{"compound": "GdN", "space_group": "Fm-3m", "system": "(001) surface, 14.8 Å film", "method": "GGA-PBEsol", "density of states N(E) averaged over approximately EF ± 0.2 eV [states/eV per atom]": 0.027, "spin polarization around the Fermi energy [%]": 65.69, "highest spin magnetic moment among all atomic sites [μ_B]": 6.811}
{"compound": "Zn₂NCl (010)", "space_group": "Pna2₁, no. 33", "system": "slab thickness = 10.9 Å", "method": "GGA-PBE", "computed energy band gap [eV]": 2.17, "lab value": "bulk Zn2NCl (Pna21): band gap = 3.21 eV"}
{"compound": "2H beta-gallium(II) selenide", "system": "freestanding sheet, number of layers: 4", "method": "HSE06@PBE", "computed energy band gap [eV]": 1.86, "lab value": "GaSe (P63/mmc): band gap = 3.5 eV (film, doped, 1 layer, 77 K, scanning tunnelling spectroscopy)"}
{"compound": "MgAg₂", "space_group": "C2/m, no. 12", "method": "GGA-PBE", "unit cell dimension a [Å]": 12.44, "lattice constant b [Å]": 3.067, "cell length c [Å]": 5.912}
{"compound": "YSc2AlN4", "space_group": "P2/m", "method": "GGA-PBE", "unit cell dimension a [Å]": 5.562, "lattice constant b [Å]": 3.207, "cell length c [Å]": 5.602}
{"compound": "CaF2-type nickel disilicide (111)", "system": "slab thickness = 12.5 Å", "method": "LDA (VWN)", "density of states N(E) averaged over approximately EF ± 0.2 eV [states/eV per atom]": 0.319}
{"compound": "Nb2Mo2Se6TeS", "space_group": "P3m1", "method": "SevenNet-l3i5 (machine-learned potential)", "remark": "doubtful: it includes the strain energy of another functional's geometry", "mixing enthalpy with respect to P3m1 NbMoSe₃Te and P3m1 NbMoSe₃S [meV/atom]": 2.205}
{"compound": "Ag₂CuAl₂ (001)", "space_group": "C2/m, no. 12", "system": "slab thickness = 13.9 Å", "method": "PBE+D3(BJ)", "remark": "doubtful", "density of states N(E) averaged over approximately EF ± 0.2 eV [states/eV per atom]": 0.302}
{"compound": "Ta₂Se", "space_group": "P4/nmm, no. 129", "method": "GGA-PBEsol", "E_form [eV atom⁻¹]": -0.47}
{"compound": "AlP", "space_group": "Pa-3", "system": "neutral P vacancy, 32-atom cell", "method": "PBE0", "computed largest gap near EF [eV]": 1.165, "computed gap between the highest occupied and lowest unoccupied levels [eV]": 0.000, "total spin magnetic moment of the cell [μ_B]": 1, "highest spin magnetic moment among all atomic sites [μ_B]": 0.056, "lab value": "undoped AlP (sphalerite, F-43m): band gap = 2.5 eV (298 K)"}
{"compound": "ε-tricopper antimonide (100)", "system": "slab thickness = 6.4 Å", "method": "GGA-PBE", "density of states N(E) averaged over approximately EF ± 0.2 eV [states/eV per atom]": 0.265}
{"compound": "SbAsO₄", "space_group": "P2₁/m, no. 11", "method": "PBE+D3(BJ)", "E_form [eV atom⁻¹]": -1.30}
{"compound": "TiSi3O8", "space_group": "Immm", "system": "N substituting for O (site 2 of 3), 1 in 24", "method": "GGA-PBEsol", "total spin magnetic moment of the cell [μ_B]": 1}
{"compound": "L12 Fe₃Pd (111)", "system": "slab thickness = 8.6 Å", "method": "GGA-PBEsol", "E_vac − EF [eV]": 4.77}
{"compound": "TiAl2", "space_group": "Cmmm", "system": "(010) surface, 6.1 Å film", "method": "GGA-PBEsol", "density of states N(E) averaged over approximately EF ± 0.2 eV [states/eV per atom]": 0.445}
{"compound": "Na₃AlGeSe (010)", "space_group": "Ima2, no. 46", "system": "slab thickness = 20.6 Å", "method": "GGA-PBEsol", "mean nearest-neighbour distance [Å]": 2.751, "film thickness measured between the outermost atomic centers [Å]": 18.89, "minimum interatomic distance [Å]": 2.504}
{"compound": "cubic perovskite calcium tin oxide", "space_group": "Pm3̄m, no. 221", "method": "PW91", "Hill shear modulus [GPa]": 84.72, "Hill Young's modulus EH [GPa]": 214.3, "elastic modulus C11 [GPa]": 297.7, "elastic modulus C12 [GPa]": 78.73, "elastic modulus C44 [GPa]": 71.29, "ν_VRH": 0.265, "lab value": "CaSnO3 (Pnma): shear modulus = 89.3 GPa (powder, ultrasonic interferometry)"}
{"compound": "YRu₃B₂", "space_group": "P6/mmm, no. 191", "system": "hafnium incorporated on the yttrium sublattice (Hf(Y)), sublattice concentration 1/6", "method": "vdW-DF-cx", "remark": "doubtful: it includes the strain energy of another functional's geometry", "ΔE_sub [eV]": 0.16}
{"compound": "rock-salt CsCl", "space_group": "Fm-3m", "system": "(001) surface, 3.5 Å film", "method": "GGA-PBE", "remark": "doubtful: it includes the strain energy of another functional's geometry", "γ_surf [J/m2]": 0.09}
{"compound": "GaBAl₂As₂Sb₂", "space_group": "Cm, no. 8", "method": "GGA-PBEsol", "unit cell dimension a [Å]": 13.26, "lattice constant b [Å]": 4.002, "cell length c [Å]": 6.993, "density [g/cm^3]": 4.788, "mean nearest-neighbour distance [Å]": 2.328, "cell angle beta (conventional cell) [degrees]": 99.39}
{"compound": "MoIr", "space_group": "P-6m2", "system": "(11-20) surface, 9.6 Å film", "method": "SCAN", "remark": "doubtful: it includes the strain energy of another functional's geometry", "γ_surf [J/m2]": 3.17}
{"compound": "TaMnSi", "space_group": "P31m, no. 157", "system": "gallium incorporated on the silicon sublattice (Ga(Si)) (next to 6 Mn and 3 Ta), sublattice concentration 1/9", "method": "GGA-PBEsol", "density of states N(E) averaged over approximately EF ± 0.4 eV [states/eV per atom]": 0.686, "spin polarization around the Fermi energy [%]": 12.31, "total spin magnetic moment of the cell [μ_B]": 4.513, "highest spin magnetic moment among all atomic sites [μ_B]": 0.913}
{"compound": "C54 RuAl₂", "system": "neutral vacant ruthenium site (Va(Ru)), Al-rich environment, 24 atoms per supercell", "method": "r²SCAN", "defect formation enthalpy ΔHf [eV]": 1.52}
{"compound": "CaCN2", "space_group": "R-3m", "system": "Ga substituting for C, 1 in 8", "method": "GGA-PBE", "ΔE_sub [eV]": 4.28}
{"compound": "MgZnF₄ (100)", "space_group": "Cmmm, no. 65", "system": "slab thickness = 9.7 Å", "method": "LDA", "mean nearest-neighbour distance [Å]": 1.938, "film thickness measured between the outermost atomic centers [Å]": 8.962, "minimum interatomic distance [Å]": 1.880}
{"compound": "gray antimony (Sb)", "system": "(0001) facet, slab thickness = 7.4 Å", "method": "PBE+D3(BJ)", "E_vac − EF [eV]": 4.28, "lab value": "Sb (rhombohedral, R-3m): work function = 4.55 eV"}
{"compound": "CaSnSiO5", "space_group": "C2/c", "system": "Nb substituting for Si, 1 in 4", "method": "r²SCAN", "remark": "doubtful: it includes the strain energy of another functional's geometry", "ΔE_sub [eV]": 2.78}
{"compound": "InAl2N3", "space_group": "P3m1", "system": "(11-20) surface, 9.8 Å film", "method": "GGA-PBE", "γ_surf [J/m2]": 1.47}
{"compound": "NbMo3CN3", "space_group": "P3m1", "system": "neutral N vacancy (site 1 of 3), 32-atom cell", "method": "rev-vdW-DF2", "density of states N(E) averaged over approximately EF ± 0.4 eV [states/eV per atom]": 0.435}
{"compound": "Hf₃TiS₈", "space_group": "P2/m, no. 10", "method": "rev-vdW-DF2", "cell volume per atom [Å³/atom]": 21.4}
{"compound": "AlSb", "space_group": "Cmcm", "system": "(110) surface, 16.7 Å film", "method": "GGA-PBEsol", "mean nearest-neighbour distance [Å]": 2.765, "film thickness measured between the outermost atomic centers [Å]": 15.48, "minimum interatomic distance [Å]": 2.712}
{"compound": "BC2N", "space_group": "Pmm2", "method": "PET-OMAD-S (machine-learned potential)", "cell volume per atom [Å³/atom]": 5.8}